With r2SCANh, we obtain for LiTaOF4 (space group P4/n) a theoretical least direct gap of 6.30 eV, a theoretical band gap with spin-orbit coupling of 6.17 eV, a density of 5.02 g/cm³ and an energy above competing phases of 13 meV/atom.
With r2SCAN, we obtain for a (010)-oriented surface of NbKO2F2 (space group Pbcm, no. 57) an ionization energy of 5.0 eV.
With r2SCAN+U, we obtain for CrTaO4 (chromium(III) tantalate) (space group P2/m, no. 10) a formation energy of -2.8 eV/atom.
Calculations on Pd3Ni (space group I4/mmm, no. 139) with r2SCAN yield a density of 11.20 g/cm³, an energy above competing phases of 44 meV/atom, a cohesive energy of 4.22 eV/atom and a states at Fermi level of 1.07 per eV per atom.
With r2SCAN+rVV10, we obtain for Sr3GeS2 (space group C2/m, no. 12) a formation energy of -1.8 eV/atom.
Calculations on Sc4O5 (space group I4/m) with r2SCAN yield a phonon-limited resistivity at 300 K of 30 μΩ cm.
Calculations on HfY (space group P4/nmm, no. 129) with r2SCAN+D4 yield a net magnetic moment of 0.0 μB/atom.
With r2SCAN, we obtain for FeYb2H6 (space group Fm-3m, no. 225) a shear modulus of 52 GPa.
With r2SCAN, we obtain for TiZr2B6 (space group P6/mmm, no. 191) a density of 5.62 g/cm³, an energy above competing phases of 17 meV/atom, a cohesive energy of 6.98 eV/atom and a states at Fermi level of 0.11 per eV per atom.
Calculations on ZrRhAs (space group F-43m) with r2SCAN yield a formation energy of -1.2 eV/atom.
With r2SCAN, we obtain for CeCaN2 (space group R-3m, no. 166) a volume of 16 Å³/atom.
Calculations on Ti3Mo4C7 (space group P3m1) with r2SCAN yield a volume of 10 Å³/atom.
With phonons alone in r2SCAN, at 300 K, we obtain for SrGaC3 (space group P6/mmm) (spin-orbit: if heavy) a phonon-limited resistivity at 300 K of 14.24 μΩ cm and a mean free path of electrons at 300 K in r2SCAN, with any correction for spin-orbit coupling of 18.4 nm.
With r2SCAN+rVV10, we obtain for the (0001) surface of (SF3)(BF4) (space group R3m) a surface energy of 0.1 J/m2.
In the lab, Si (Fd-3m) shows a volume of 20.02 Å³/atom (298 K, diffraction). With PBEsol, at 300 K with vibrations, we obtain for 9R-Si (space group R-3m) a volume at 300 K with vibrations by PBEsol of 20.13 Å³ per atom.
Calculations on BiSb2Te (space group R3m, no. 160) with r2SCAN+rVV10 yield a shear modulus of 11 GPa and a Young's modulus of 31 GPa.